When Mn2CuMoO6 in R3 is calculated with PBEsol (remark: without LO-TO splitting), the highest Γ-point phonon frequency is 590 cm⁻¹. We ran PBEsol on tetragonal ZnCoRhTa in I-4m2, #119 (under an applied pressure of 10 GPa) (remark: without LO-TO splitting) and found that its highest Γ-point phonon frequency is 248 cm⁻¹. When rhombohedral AuLaO2 in R-3m, #166 (ε_biax = +1.5% in the (0001) plane, all other strains zero) is calculated with BLYP (remark: without LO-TO splitting), the highest Γ-point phonon frequency is 557 cm⁻¹. When tetragonal ordered Rb0.5K1.5S in P-4m2, #115 is calculated with GAM (remark: without LO-TO splitting), the highest Γ-point phonon frequency is 179 cm⁻¹. We ran PET-OMat-S (machine-learned potential) on cubic In4Cu in Pm-3m, #221 (remark: without LO-TO splitting) and found that its highest Γ-point phonon frequency is 225 cm⁻¹. When Pb2SeTe in R-3m is calculated with r²SCAN (remark: without LO-TO splitting), the highest Γ-point phonon frequency is 140 cm⁻¹. When Hf2TiInC in P4/mmm is calculated with HSE06 (remark: without LO-TO splitting), the highest Γ-point phonon frequency is 617 cm⁻¹. We ran PBEsol on ZnSnSb2 in I-42d (-2% uniaxial strain along [110]) (remark: without LO-TO splitting) and found that its highest Γ-point phonon frequency is 208 cm⁻¹. When monoclinic Se2Br in C2/m, #12 (lattice parameters set to Se2Cl values) is calculated with LDA (remark: without LO-TO splitting), the highest Γ-point phonon frequency is 275 cm⁻¹. When cubic Cu3AsSe4 in P-43m, #215 (under an applied pressure of 0.5 GPa) is calculated with PBEsol (remark: without LO-TO splitting), the highest Γ-point phonon frequency is 222 cm⁻¹. When monoclinic lithium fluorosulfonate in C2/m, #12 is calculated with HSE06+D3(BJ) (remark: without LO-TO splitting), the highest Γ-point phonon frequency is 1370 cm⁻¹. When Ca3Ta2O8 in R-3m is calculated with r²SCAN (remark: without LO-TO splitting), the highest Γ-point phonon frequency is 923 cm⁻¹. We ran PET-OMat-S (machine-learned potential) on monoclinic MgCaSrS3 in C2/c, #15 (lattice parameters set to SrCaMgSe3 values) (remark: without LO-TO splitting) and found that its highest Γ-point phonon frequency is 246 cm⁻¹. When tetragonal SnAlNaS4 in I-4, #82 is calculated with r²SCAN (remark: without LO-TO splitting), the highest Γ-point phonon frequency is 457 cm⁻¹. We ran r²SCAN on orthorhombic Bi3Zn4Ba2P in C222, #21 (remark: without LO-TO splitting) and found that its highest Γ-point phonon frequency is 199 cm⁻¹. When trigonal Ti3TaS4Se4 in P3m1, #156 (lattice parameters set to TaMo3S4Se4 values) is calculated with rVV10 (remark: without LO-TO splitting), the highest Γ-point phonon frequency is 382 cm⁻¹. When GaAl3N2P2 in P3m1 (+4.5% biaxial strain in the (0001) plane) is calculated with LDA (remark: without LO-TO splitting), the highest Γ-point phonon frequency is 688 cm⁻¹. We ran r²SCAN+rVV10 on rhombohedral Hf3Te5Se in R3, #146 (lattice parameters set to Ti3Te5Se values) (remark: without LO-TO splitting) and found that its highest Γ-point phonon frequency is 211 cm⁻¹. When rhombohedral ordered In0.75Ga0.25Sb in R3m, #160 is calculated with PET-OMat-S (machine-learned potential) (remark: without LO-TO splitting), the highest Γ-point phonon frequency is 191 cm⁻¹. When rhombohedral PtNa2I6 in R-3, #148 (-3% axial strain in the [11-20] direction) is calculated with r²SCAN+D3(BJ) (remark: without LO-TO splitting), the highest Γ-point phonon frequency is 179 cm⁻¹. We ran PET-OMat-S (machine-learned potential) on rhombohedral ordered HgSe0.5Te0.5 in R3m, #160 (ε_biax = +4.5% in the (11-20) plane, all other strains zero) (remark: without LO-TO splitting) and found that its highest Γ-point phonon frequency is 134 cm⁻¹. When VCrIr3Fe3 in P-6m2 is calculated with r²SCAN (remark: doubtful; without LO-TO splitting), the highest Γ-point phonon frequency is 251 cm⁻¹. We ran PBEsol on rhombohedral BaSbO3 in R-3, #148 (lattice parameters set to BaBiO3 values) (remark: without LO-TO splitting) and found that its highest Γ-point phonon frequency is 514 cm⁻¹. Experimentally, unstrained BaSbO3 (breathing-distorted cubic perovskite, Fm-3m) has a highest zone-centre phonon of 672 cm⁻¹ (powder, Raman scattering). When TaIrGe in F-43m is calculated with rev-vdW-DF2 (remark: without LO-TO splitting), the highest Γ-point phonon frequency is 204 cm⁻¹. When orthorhombic calcium hafnate in Cmcm, #63 is calculated with r²SCAN (remark: without LO-TO splitting), the highest Γ-point phonon frequency is 742 cm⁻¹. We ran PBEsol on rhombohedral LuKTe2 in R-3m, #166 (remark: without LO-TO splitting) and found that its highest Γ-point phonon frequency is 147 cm⁻¹. When monoclinic ordered Ba0.5Sr0.5Ge2As2 in P2/m, #10 is calculated with rVV10 (remark: without LO-TO splitting), the highest Γ-point phonon frequency is 202 cm⁻¹. When orthorhombic Au5Nb in Cmmm, #65 (-0.8% axial strain in the [001] direction) is calculated with MACE-MPA-0 (machine-learned potential) (remark: doubtful: it relaxed to a cell whose proportions differ from the given one's by over 8%; without LO-TO splitting), the highest Γ-point phonon frequency is 146 cm⁻¹. When rhombohedral Mn3Nb2Si in R-3m, #166 is calculated with PBEsol (remark: without LO-TO splitting), the highest Γ-point phonon frequency is 494 cm⁻¹. We ran PET-MAD-S 1.6 (machine-learned potential) on tetragonal K2Fr2OCl2 in I4/mmm, #139 (remark: without LO-TO splitting) and found that its highest Γ-point phonon frequency is 258 cm⁻¹. When Ca6InGaO2 in Fm-3m (at 4 GPa) is calculated with PBEsol (remark: without LO-TO splitting), the highest Γ-point phonon frequency is 364 cm⁻¹. We ran r²SCAN+D3(BJ) on 2H-CrS2 in P63/mmc (+5.4% shear strain between [11-20] and [0001]) (remark: without LO-TO splitting) and found that its highest Γ-point phonon frequency is 523 cm⁻¹.